{"formula": "pre-perovskite PTO", "sg": "I4/m", "case": "uniaxial strain ∥ [110]: +2%", "xc": "PBE", "c lattice constant [angstrom]": 3.782, "crystal density [g cm⁻³]": 6.501, "mean nearest-neighbour distance [angstrom]": 1.932, "shortest Pb nearest-neighbour distance [angstrom]": 2.259, "largest Pb–ligand distance in the first coordination shell [angstrom]": 2.635, "⟨ε⊥⟩ [%]": -0.293, "measured": "unstrained PbTiO3 (macedonite, tetragonal perovskite, P4mm): density = 7.82 g/cm³; unstrained PbTiO3 (I4/m): a = 12.385, c = 3.82 Å (293 K, diffraction)"}
{"formula": "Ni3S2", "sg": "R32", "case": "-2.4% uniaxial strain along [11-20]", "xc": "PBEsol", "c lattice constant [angstrom]": 7.034, "crystal density [g cm⁻³]": 6.255, "mean nearest-neighbour distance [angstrom]": 2.196, "shortest Ni nearest-neighbour distance [angstrom]": 2.194, "largest Ni–ligand distance in the first coordination shell [angstrom]": 2.510, "⟨ε⊥⟩ [%]": 0.851, "measured": "unstrained Ni3S2 (R32): a = 5.747, c = 7.135 Å (diffraction); unstrained Ni3S2 (heazlewoodite, R32): density = 5.82 g/cm³"}
{"formula": "tetragonal ordered In0.5Al0.5YN2", "sg": "P-4m2", "case": "uniaxial strain ∥ [100]: +0.5%", "xc": "PBE", "c lattice constant [angstrom]": 8.687, "crystal density [g cm⁻³]": 5.123, "mean nearest-neighbour distance [angstrom]": 2.136, "shortest Al nearest-neighbour distance [angstrom]": 1.961, "largest Al–ligand distance in the first coordination shell [angstrom]": 1.969, "⟨ε⊥⟩ [%]": -0.250}
{"formula": "rhombohedral Mg2O7Zn5", "sg": "R3m", "case": "biaxial ε∥ = -0.5%, (10-10) plane", "xc": "r²SCAN", "c lattice constant [angstrom]": 54.96, "crystal density [g cm⁻³]": 4.901, "mean nearest-neighbour distance [angstrom]": 1.969, "shortest Mg nearest-neighbour distance [angstrom]": 1.960, "largest Mg–ligand distance in the first coordination shell [angstrom]": 1.973, "strain component in the direction normal to (10-10) [%]": 0.549}
{"formula": "orthorhombic CO4Si", "sg": "Cmmm", "case": "at a pressure of 5 GPa", "xc": "LDA", "remark": "doubtful", "c lattice constant [angstrom]": 2.442, "mean nearest-neighbour distance [angstrom]": 1.630, "shortest O nearest-neighbour distance [angstrom]": 1.591, "largest O–ligand distance in the first coordination shell [angstrom]": 1.754}
{"formula": "trigonal GePt6Si2", "sg": "P31m", "case": "biaxial ε∥ = +0.75%, (0001) plane", "xc": "PBEsol", "remark": "doubtful: the cell's symmetry or starting geometry may have kept it from a lower structure", "c lattice constant [angstrom]": 3.456, "crystal density [g cm⁻³]": 16.32, "mean nearest-neighbour distance [angstrom]": 2.432, "shortest Si nearest-neighbour distance [angstrom]": 2.364, "largest Si–ligand distance in the first coordination shell [angstrom]": 2.364, "strain component in the direction normal to (0001) [%]": -1.040}
{"formula": "TaWMo3P5", "sg": "P3m1", "case": "-2.4% biaxial strain in the (10-10) plane", "xc": "PBEsol", "c lattice constant [angstrom]": 15.67, "crystal density [g cm⁻³]": 9.546, "mean nearest-neighbour distance [angstrom]": 2.419, "shortest W nearest-neighbour distance [angstrom]": 2.417, "largest W–ligand distance in the first coordination shell [angstrom]": 2.439, "strain component in the direction normal to (10-10) [%]": 2.228}
{"formula": "Ge5Si9", "sg": "R3m", "case": "+1% biaxial strain in the (10-10) plane", "xc": "PBEsol", "c lattice constant [angstrom]": 67.42, "crystal density [g cm⁻³]": 3.441, "mean nearest-neighbour distance [angstrom]": 2.383, "shortest Ge nearest-neighbour distance [angstrom]": 2.394, "largest Ge–ligand distance in the first coordination shell [angstrom]": 2.468, "strain component in the direction normal to (10-10) [%]": -0.500}
{"formula": "hexagonal Ga6N5P", "sg": "P-6m2", "xc": "PBE+D3(BJ)", "remark": "doubtful", "c lattice constant [angstrom]": 20.69}
{"formula": "zircon thorium germanate", "case": "uniaxial strain ∥ [100]: -3%", "xc": "r²SCAN", "c lattice constant [angstrom]": 6.626, "crystal density [g cm⁻³]": 7.214, "mean nearest-neighbour distance [angstrom]": 1.841, "shortest O nearest-neighbour distance [angstrom]": 1.751, "largest O–ligand distance in the first coordination shell [angstrom]": 1.752, "⟨ε⊥⟩ [%]": 0.656, "measured": "unstrained ThGeO4 (zircon (β), I41/amd): density = 7.08 g/cm³ (directly measured density); unstrained ThGeO4 (zircon type, I41/amd): a = 7.23, c = 6.539 Å (X-ray diffraction)"}
{"formula": "tetragonal Nb4Ru8TaTi3", "sg": "P4mm", "case": "biaxial ε∥ = +0.5%, (100) plane", "xc": "r²SCAN", "c lattice constant [angstrom]": 26.25, "crystal density [g cm⁻³]": 10.15, "mean nearest-neighbour distance [angstrom]": 2.677, "shortest Nb nearest-neighbour distance [angstrom]": 2.703, "largest Nb–ligand distance in the first coordination shell [angstrom]": 3.420, "strain component in the direction normal to (100) [%]": -0.379}
{"formula": "Zn4Ta2O9", "sg": "P-3c1", "case": "+3% biaxial strain in the (10-10) plane", "xc": "LDA", "c lattice constant [angstrom]": 14.44, "crystal density [g cm⁻³]": 7.766, "shortest Ta nearest-neighbour distance [angstrom]": 1.878, "largest Ta–ligand distance in the first coordination shell [angstrom]": 2.161, "strain component in the direction normal to (10-10) [%]": -2.746}
{"formula": "rhombohedral CoGe (cobalt monogermanide)", "sg": "R-3m", "case": "biaxial ε∥ = +0.5%, (11-20) plane", "xc": "PBEsol", "c lattice constant [angstrom]": 11.03, "crystal density [g cm⁻³]": 8.821, "mean nearest-neighbour distance [angstrom]": 2.441, "shortest Ge nearest-neighbour distance [angstrom]": 2.441, "largest Ge–ligand distance in the first coordination shell [angstrom]": 2.449, "strain component in the direction normal to (11-20) [%]": -0.564, "measured": "unstrained CoGe (Ni3Sn4 type, C2/m): density = 8.24 g/cm³ (pycnometric)"}
{"formula": "tetragonal CuMnRbS2", "sg": "I-4m2", "case": "biaxial ε∥ = +1%, (100) plane", "xc": "PBEsol", "c lattice constant [angstrom]": 13.56, "crystal density [g cm⁻³]": 4.345, "mean nearest-neighbour distance [angstrom]": 2.570, "shortest Cu nearest-neighbour distance [angstrom]": 2.355, "largest Cu–ligand distance in the first coordination shell [angstrom]": 2.367, "strain component in the direction normal to (100) [%]": -0.471}
{"formula": "Cd3B2Sn3C2", "sg": "P-6m2", "xc": "PBE", "remark": "doubtful", "c lattice constant [angstrom]": 14.15}
{"formula": "rhombohedral Co3NiSi4", "sg": "R3", "case": "uniaxial strain ∥ [1-100]: -3%", "xc": "PBEsol", "c lattice constant [angstrom]": 7.715, "crystal density [g cm⁻³]": 6.858, "mean nearest-neighbour distance [angstrom]": 2.285, "shortest Si nearest-neighbour distance [angstrom]": 2.252, "largest Si–ligand distance in the first coordination shell [angstrom]": 2.777, "⟨ε⊥⟩ [%]": 0.888}
{"formula": "hexagonal MoN2Ti", "sg": "P-6m2", "case": "biaxial ε∥ = -2%, (10-10) plane", "xc": "PBEsol", "c lattice constant [angstrom]": 5.418, "crystal density [g cm⁻³]": 7.605, "mean nearest-neighbour distance [angstrom]": 2.111, "shortest Ti nearest-neighbour distance [angstrom]": 2.127, "largest Ti–ligand distance in the first coordination shell [angstrom]": 2.142, "strain component in the direction normal to (10-10) [%]": 1.203}
{"formula": "trigonal In2PbSnSr2", "sg": "P3m1", "xc": "PBE", "remark": "doubtful", "c lattice constant [angstrom]": 9.838}
{"formula": "tetragonal Ba2O9SrTi3", "sg": "P4/mmm", "case": "uniaxial strain ∥ [100]: -3%", "xc": "r²SCAN", "c lattice constant [angstrom]": 12.00, "crystal density [g cm⁻³]": 5.832, "mean nearest-neighbour distance [angstrom]": 2.121, "shortest O nearest-neighbour distance [angstrom]": 1.925, "largest O–ligand distance in the first coordination shell [angstrom]": 2.030, "⟨ε⊥⟩ [%]": 0.817}
{"formula": "Fe2STe", "sg": "P-6m2", "xc": "PBE", "remark": "doubtful", "c lattice constant [angstrom]": 5.376}
{"formula": "tetragonal AgBr4CuRb", "sg": "P4_2/mmc", "case": "biaxial ε∥ = -1%, (100) plane", "xc": "PBEsol", "c lattice constant [angstrom]": 9.354, "crystal density [g cm⁻³]": 4.041, "mean nearest-neighbour distance [angstrom]": 2.591, "shortest Br nearest-neighbour distance [angstrom]": 2.417, "largest Br–ligand distance in the first coordination shell [angstrom]": 2.616, "strain component in the direction normal to (100) [%]": 0.732}
{"formula": "tetragonal IrMn3N", "sg": "P-4m2", "case": "uniaxial strain ∥ [100]: -0.8%", "xc": "PBE", "c lattice constant [angstrom]": 3.865, "crystal density [g cm⁻³]": 10.74, "mean nearest-neighbour distance [angstrom]": 2.071, "shortest Mn nearest-neighbour distance [angstrom]": 1.921, "largest Mn–ligand distance in the first coordination shell [angstrom]": 1.938, "⟨ε⊥⟩ [%]": 0.171}
{"formula": "Pb2ZrTiO6", "sg": "P4mm", "xc": "PBE", "remark": "doubtful", "c lattice constant [angstrom]": 4.434}
{"formula": "tetragonal ordered ZrGe0.5Si0.5O4", "sg": "I-4", "case": "uniaxial strain ∥ [100]: -0.8%", "xc": "PBE", "c lattice constant [angstrom]": 10.69, "crystal density [g cm⁻³]": 5.473, "mean nearest-neighbour distance [angstrom]": 1.798, "shortest Si nearest-neighbour distance [angstrom]": 1.672, "largest Si–ligand distance in the first coordination shell [angstrom]": 1.674, "⟨ε⊥⟩ [%]": 0.270}